Computed values

Calculations on ordered LiAlSe₁.₅Te₀.₅ [C2] with DFT-PBE yield a CBM effective mass of 0.30 m_e.
Calculations on Cr₄MnFeB₄ [P4/m] with DFT-PBE yield a density of states within about 0.2 eV of the Fermi energy of 0.785 states/eV per atom, a near-E_F spin polarization of 14.24 % and a maximum local spin moment of 1.554 Bohr magnetons.
With EAM (force field), we obtain for Au [Cmcm] (remark: doubtful) a Debye temperature (elastic) of 162.5 K. Measurements on Au (phase not stated) find a Debye temperature of 165 K (value at absolute zero).
With PBE+D3(BJ), we obtain for InGaSe2 [P-6m2] (-1.6% biaxial strain in the (0001) plane) a CBM effective mass of 0.10 m_e.
With PET-OMAD-S+D3(BJ) (machine-learned potential), we obtain for ordered CsSnCl₁.₅Br₁.₅ [P4mm] a min. optical phonon freq. at Γ (imag. as negative) of 16.56 1/cm.
With PET-OMAD-S (machine-learned potential), we obtain for ordered ZrIn₁.₅Al₁.₅ [P4̄m2] (under uniaxial strain of +3% in the [001] direction) a strain energy of 3.496 meV/atom and a uniaxial stress (+ tensile, − compressive) of 2.221 GPa.
Calculations on Ag₃NbO₄ [C2/c] with DFT-PBE yield a cell volume per atom of 16.3 Å^3/atom.
With DFT-PBE, we obtain for Ag₂S [Cmcm] (under uniaxial strain of +3% in the [100] direction) a calculated band-gap energy of 0.77 eV. Measurements on unstrained Ag2S (P21/c) find a band gap of 1.14 eV.
With PET-MAD-S 1.6 (machine-learned potential), we obtain for Ba [Im-3m] a cell volume per atom of 63.0 Å^3/atom. Experimentally, Ba (Im-3m) has a volume of 62.50 Å³/atom (5 K, diffraction).
Calculations on YbScSi₂ [Amm2] ((100) biaxial strain, ε = -0.75%) with DFT-PBE (remark: doubtful) yield a density of states within about 0.2 eV of the Fermi energy of 0.595 states/eV per atom, a mean Fermi velocity ⟨v_F⟩ of 3.405 10⁵ m/s and a strain energy of 1.247 meV/atom.
With DFT-PBEsol, we obtain for BaCl₂ [P6̄2m] (under uniaxial strain of -1% in the [0001] direction) a calculated minimum vertical band gap of 4.333 eV.
Calculations on cubic NaGeI₃ with rVV10+SOC yield a cell volume per atom of 40.9 Å^3/atom.
With SevenNet-l3i5 (machine-learned potential), we obtain for rutile CoF₂ ((001) biaxial strain, ε = -1.6%) (remark: without LO-TO splitting) a highest phonon wavenumber at q = 0 (without LO–TO splitting) of 441 1/cm.
Calculations on ordered CdSe₀.₅Te₀.₅ [P3m1] with PBE0 yield a calculated band-gap energy of 1.57 eV.
Calculations on hexagonal Na₃Sb (under uniaxial strain of +3% in the [11̄00] direction) with PET-OMat-S (machine-learned potential) yield a min. optical phonon freq. at Γ (imag. as negative) of 38.55 1/cm.
Calculations on InGaAlAs3 [Cm] with DFT-r2SCAN yield a calculated minimum vertical band gap of 1.047 eV.
Calculations on ordered MnSe₀.₅Te₀.₅ [P6̄m2] with SevenNet-l3i5 (machine-learned potential) yield a Hill-averaged shear modulus G_H of 24.26 GPa and a Young's modulus (Voigt–Reuss–Hill average) of 63.43 GPa.
Calculations on Ge3Si5 [P3m1] (-1% biaxial strain in the (0001) plane) with PBE+rVV10L yield a strain energy of 2.814 meV/atom and an average in-plane stress (σ_xx + σ_yy)/2 (tensile > 0) of -2.085 GPa.
With SevenNet-0 (machine-learned potential), we obtain for ordered Ca₀.₅Sr₀.₅SnO₃ [P4/mmm] (remark: without LO-TO splitting) a highest phonon wavenumber at q = 0 (without LO–TO splitting) of 747 1/cm.
With DFT (LDA), we obtain for Sc₂MnS₄Cl₂ [I4/mmm] (+1.5% shear, axes [110] and [001]) a net magnetization of 0.33 Bohr magnetons per atom.
With rev-vdW-DF2, we obtain for Al₃Fe [Pm3̄m] ((110) biaxial strain, ε = -1.2%) (remark: doubtful) a calculated band-gap energy of 0.00 eV.
With SevenNet-l3i5 (machine-learned potential), we obtain for MoCoNi₂ [F4̄3m] (remark: without LO-TO splitting) a highest phonon wavenumber at q = 0 (without LO–TO splitting) of 188 1/cm.
With DFT (LDA), we obtain for CoIr3Ni2Si3 [P3m1] a net magnetization of 0.08 Bohr magnetons per atom.
With SevenNet-0 (machine-learned potential), we obtain for MgZnGe2O6 [R3] a C44 of 43.15 GPa.
Calculations on Ta₃S₂ [Aem2] ((100) biaxial strain, ε = -3%) with CHGNet 0.3.0 (machine-learned potential) yield a cell volume per atom of 17.8 Å^3/atom. In the lab, unstrained Ta3S2 (Aem2) shows a volume of 18.05 Å³/atom (diffraction).
Calculations on AlB2N3 [P63/mmc] with DFT-PBEsol yield a density of states within about 0.4 eV of the Fermi energy of 0.380 states/eV per atom.
With DFT-PBEsol, we obtain for Rh₅B₄ [P6₃/mmc] ((101̄0) biaxial strain, ε = +2.4%) a lattice parameter c of 20.57 Å, a mass density of 9.502 g/cm3, an average nearest-neighbour interatomic distance of 2.091 Å, a shortest center-to-vertex distance in the Rh coordination polyhedron of 2.045 Å, a d_max from Rh to its first coordination shell of 2.323 Å and an out-of-plane strain normal to (101̄0) of -2.682 %. When unstrained Rh5B4 (hexagonal, P63/mmc) is measured, a = 3.306, c = 20.394 Å and the density is 9.6 g/cm³ (theoretical density from lattice).
Calculations on HfSnO₄ [Cmmm] (under uniaxial strain of -2.4% in the [001] direction) with GW (G0W0@PBE) yield a calculated band-gap energy of 4.13 eV.
Calculations on ordered Sc₀.₂₅Al₀.₇₅N [Pm] with DFT-PBE yield a CBM effective mass of 0.32 m_e.
With GW (G0W0@LDA), we obtain for ordered W₀.₅Mo₀.₅Te₂ [P6̄m2] a calculated minimum vertical band gap of 1.334 eV.
Calculations on IrPt₂ [Immm] with DFT-PBE yield a cell volume per atom of 15.2 Å^3/atom.
With DFT (LDA), we obtain for hexagonal WN [P6̄m2] ((0001) biaxial strain, ε = +2%) (remark: doubtful: the k-mesh, or the interpolation on it, may be too coarse) a density of states within about 0.2 eV of the Fermi energy of 0.496 states/eV per atom.